Computed values

We ran r2SCAN+D3(BJ)+SOC on Hg2ZnSeTe2 in Imm2, #44 (-3.6% axial strain in the [100] direction) (remark: doubtful: so small a gap may close between the k-points) and found that its calculated bandgap energy is 0.07 eV. When hcp Ag in P6_3/mmc, #194 (-2% equibiaxial strain in (11-20)) is calculated with DFT-PBEsol, the lowest optical phonon frequency at Γ (imaginary shown as negative) is 70.23 cm⁻¹. When MnIr3Al2 in P-3m1, #164 is calculated with PBEsol+DMFT, the largest lasting magnetic moment of any d shell in the paramagnetic regime is 3.713 Bohr magnetons and the maximum instantaneous local moment of a d shell is 3.853 Bohr magnetons. We ran DFT-HSE06 on OsSi4P4 in P1 and found that its calculated bandgap energy is 2.12 eV. When ZnAu2Al in P63/mmc is calculated with DFT-HSE06, the B0 is 120 GPa. When AlSiP in R3m, #160 is calculated with DFT-r2SCAN, the calculated bandgap energy is 1.39 eV. We ran mBEEF on HfSH2 in R3m and found that its mean atomic volume is 10.8 Å³/atom. We ran DFT-PBEsol on Cs3KAg4O4 in P1, #1 and found that its heat of formation is -0.76 eV/atom. When Mo2Si3C5 in R3m, #160 is calculated with DFT-PBEsol, the density of states N(E) averaged over approximately EF ± 0.2 eV is 0.368 states/eV per atom. When TiAgB in Cmcm, #63 (under biaxial strain of +2.4% in the (100) plane, other dimensions fixed) is calculated with DFT-r2SCAN, the density of states N(E) averaged over approximately EF ± 0.2 eV is 0.439 states/eV per atom, the elastic strain energy is 15.81 meV per atom and the mean in-plane stress (negative in compression) is 7.741 GPa. We ran DFT-HSE06 on BeZnSnSiP4 in I-4, #82 and found that its calculated lowest direct bandgap is 2.021 eV. We ran DFT-HSE06 on ScHfN in P3m1 and found that its density of states N(E) averaged over approximately EF ± 0.2 eV is 0.518 states/eV per atom, its average Fermi velocity is 3.548 10⁵ m/s, its c11 is 310.4 GPa, its c12 is 69.08 GPa, its c13 is 56.02 GPa and its c33 is 280.3 GPa. We ran HSE12 on BaAu2Ga2 in I4/mmm, #139 (uniaxial strain ∥ [001]: +2.25%, transverse dimensions constant) and found that its density of states N(E) averaged over approximately EF ± 0.2 eV is 0.420 states/eV per atom, its elastic strain energy is 2.283 meV per atom and its applied uniaxial stress (σ > 0 for tension) is 1.363 GPa. We ran DFT-PBEsol on BeCdSe2 in Pna2_1, #33 and found that its static dielectric constant ε0 is 9.8. We ran SevenNet-0 (machine-learned potential) on KScTi2O6 in Imm2, #44 (remark: without LO-TO splitting) and found that its top zone-centre optical mode is 758 cm⁻¹. When GaAsSe4 in P-42c, #112 is calculated with EV93, the me* is 1.00 mₑ. We ran DFT-r2SCAN on VNbWC3 in I4mm, #107 and found that its ρ is 9.774 g/cc, its mean distance to the closest neighbouring atom is 2.101 Å and its average distance between V and its 6 nearest neighbours is 2.166 Å. When LiCd2GaS4 in I-42m, #121 (under biaxial strain of +3% in the (001) plane, other dimensions fixed) is calculated with DFT-HSE06, the mean distance to the closest neighbouring atom is 2.413 Å and the longest S–neighbour distance in the first coordination sphere is 2.581 Å. We ran vdW-DF-cx on In2GeTe in I-42d, #122 (-0.8% equibiaxial strain in (001)) and found that its calculated bandgap energy is 0.00 eV. When NaLiZnSe2 in P3m1, #156 is calculated with DFT-PBEsol, the directional harmonic mean hole mass ⟨1/mh*⟩⁻¹ is 0.445 mₑ, the G_Hill is 20.59 GPa, the VRH Young's modulus is 51.98 GPa, the c11 is 76.33 GPa and the c12 is 29.29 GPa. We ran DFT-PBEsol on Sc2ZnSiO6 in R3 and found that its mean atomic volume is 10.8 Å³/atom. In the lab, unstrained SrCO3 (Pnma) shows a highest zone-centre phonon of 1546 cm⁻¹ (298 K, Raman spectroscopy). When SrCO3 in R3m (+1.5% uniaxial strain along [0001]) is calculated with DFT-r2SCAN (remark: without LO-TO splitting), the top zone-centre optical mode is 1437 cm⁻¹. When In5Al2As4Bi3 in R3m (on the lattice of In5Al2As4Sb3) is calculated with DFT-r2SCAN, the density of states N(E) averaged over approximately EF ± 0.4 eV is 0.061 states/eV per atom. We ran PET-OMAD-S (machine-learned potential) on Ca4Au4AsP3 in Fmm2, #42 and found that its G_Hill is 35.18 GPa, its VRH Young's modulus is 90.75 GPa, its highest Gamma-point phonon wavenumber of the calculated cell is 332.7 cm⁻¹, its ΔH_mix relative to CaAuAs (P-6m2) and CaAuP (P-6m2) is 0.353 meV per atom, its Poisson's ratio (Hill) is 0.290 and its longitudinal acoustic velocity (polycrystalline average) is 4.009 km s⁻¹. When Cu2CaGeTe4 in I-42m, #121 is calculated with DFT-HSE06, the a is 6.563 Å, the cell length c is 11.38 Å, the ρ is 5.082 g/cc, the mean distance to the closest neighbouring atom is 2.668 Å, the smallest first-neighbour distance of germanium is 2.599 Å and the longest Ge–neighbour distance in the first coordination sphere is 2.599 Å. We ran DFT-PBEsol on SnGe7 in P-4m2, #115 and found that its lowest optical phonon frequency at Γ (imaginary shown as negative) is 50.86 cm⁻¹. When LaAlSeS in Pm (-1.6% biaxial strain in the (001) plane) is calculated with PET-OMAD-S (machine-learned potential) (remark: without LO-TO splitting), the top zone-centre optical mode is 306 cm⁻¹. When Gd3RbNa2S6 in C2/m is calculated with DFT-HSE06 (remark: doubtful: the k-points may have missed a band edge, or a crossing of bands), the calculated bandgap energy is 3.19 eV. We ran DFT-HSE06 on SrRu2BGe2 in P4/mmm, #123 and found that its density of states N(E) averaged over approximately EF ± 0.2 eV is 0.267 states/eV per atom. We ran DFT-r2SCAN on La2Ag3AuSi4 in C222, #21 (under 1.5 GPa) (remark: without LO-TO splitting) and found that its top zone-centre optical mode is 435 cm⁻¹. When RuNi4 in R-3m, #166 is calculated with PBEsol+SOC (remark: doubtful), the magnetic moment is 0.38 μB per atom. We ran DFT-PBEsol on HfAgPtZn in I-4m2 and found that its B0 is 164 GPa.